Calculated properties

Formula & Symmetry & Case & Functional & Remark & Result & observed \\
\hline
MgCdZnO3 & P3m1 & biaxially strained by +1% in the (11-20) plane & PBEsol & - & conduction-band effective mass 0.19 m_0 & - \\
SnSi3CGe3 & Amm2 & -2% uniaxial strain along [010] & PBEsol & - & near-Fermi-level density of states (DOS, window half-width ≈ 0.2 eV) 0.243 states/eV per atom & - \\
ordered Ge0.5Si0.5O2 & I-4 & - & r2SCAN & doubtful & mh* (harmonic average over directions) 5.259 m_0 & - \\
MoCo2Al & P4/mmm & - & PW91 & - & volume 12.6 Å³/atom & - \\
PbGa9 & C2 & in the PbSi9 lattice & r2SCAN & - & D(EF) 0.354 states/eV per atom & - \\
ordered W0.5Mo0.5Te2 & - & two-dimensional crystal & PBEsol & - & electron affinity 3.66 eV & - \\
Ta2MoOs & Fm-3m & biaxially strained by +3% in the (001) plane & SevenNet-l3i5 (machine-learned potential) & without LO-TO splitting & highest Γ-point phonon frequency 138 cm-1 & - \\
InGaS2 & - & sheet, on the lattice of InGaSe2 & PBE+SOC & - & conduction-band effective mass 0.21 m_0 & - \\
perovskite KMgF3 & Pm-3m & +3% uniaxial strain along [110], other dimensions held & PBEsol & without LO-TO splitting & highest Γ-point phonon frequency 466 cm-1 & unstrained KMgF3 (Pm-3m): highest zone-centre phonon = 456.7 cm⁻¹ (single crystal, infrared reflectivity at room temperature) \\
anatase TiO2 & I41/amd & +2% [001] uniaxial strain, lateral dimensions fixed & rigid-ion Morse (force field) & - & min. optical phonon freq. at Γ (imag. as negative) 236.9 cm-1 & - \\
Bi2MnFeO6 & R3 & - & r2SCAN & doubtful: it includes the strain energy of another functional's geometry & E_form -1.59 eV/atom & - \\
rock-salt LaS & - & - & PET-OMAD-S (machine-learned potential) & - & volume 24.7 Å³/atom & volume = 24.24 Å³/atom (diffraction) \\